DFT results

Crystal & Space group & System & measured & Functional & Remark & Bulk modulus [GPa] \\
\hline
InGaS2 & P-6m2 & - & - & PET-OMAD-S+D3(BJ) (machine-learned potential) & - & 39 \\
Pt6ZnAl & P4/mmm & - & - & MACE-MPA-0 (machine-learned potential) & - & 215 \\
LuGaAl2O6 & #146 & - & - & MACE-MPA-0 (machine-learned potential) & - & 190 \\
Zr10Pb7 & #162 & - & - & PET-OMat-S (machine-learned potential) & - & 95 \\
Mg4TlSb & #166 & - & - & PET-OMAD-S (machine-learned potential) & - & 42 \\
NiZnPb2 & #164 & - & - & PBEsol & - & 69 \\
inverse perovskite Ca3PbO & - & at 1 GPa & - & PBEsol & - & 62 \\
K2AgGaF6 & #225 & at the lattice parameters of K2AgInF6 & - & PET-OMat-S+D3(BJ) (machine-learned potential) & - & 26 \\
CaTeO4 & #180 & - & - & MACE-MPA-0 (machine-learned potential) & - & 53 \\
Ga6SbBi5 & #8 & - & - & PET-MAD-S 1.6 (machine-learned potential) & - & 43 \\
AgCu2N & #123 & - & - & PET-OMat-S (machine-learned potential) & - & 96 \\
SrMnO3 & #221 & - & SrMnO3 (4-layer polytype, P63/mmc): bulk modulus = 115.6 GPa (powder, synchrotron XRD in diamond anvil cell) & PBEsol & not the ground state & 187 \\
ScNbO4 & P21 & on the lattice of YNbO4 & - & PBEsol & - & 104 \\
GaCu2InO4 & #10 & - & - & MACE-MPA-0 (machine-learned potential) & - & 129 \\
PtAgCu2 & #160 & - & - & EAM (force field) & - & 142 \\
LiBiO3 & R-3c & - & - & SevenNet-0+D3(BJ) (machine-learned potential) & - & 102 \\